formula; space group; case; method; result; expt.
NaCl-type InTe; -; -; DFT-PBEsol; "cell parameter a 6.140 Å; volumetric mass density 6.955 g/cc; average distance from each atom to its closest neighbor 3.070 Å"; "a = 6.177 Å (298 K); InTe (tetragonal, I4/mcm): density 6.29 g/cm³"
tetragonal TiCoCu; P4/nmm, #129; -; DFT-PBEsol; calculated band gap Eg 0.0 eV; -
monoclinic Zr₂IClBr₄; Cm, #8; Cm order with 33% unlike pairs; r²SCAN+D3(BJ); calculated band gap Eg 0.3 eV; -
Hf5Bi2N3; R-3m; on the lattice of Hf5In2N3; DFT-r2SCAN; N(E) within ~0.2 eV of EF 0.401 states/eV per atom; -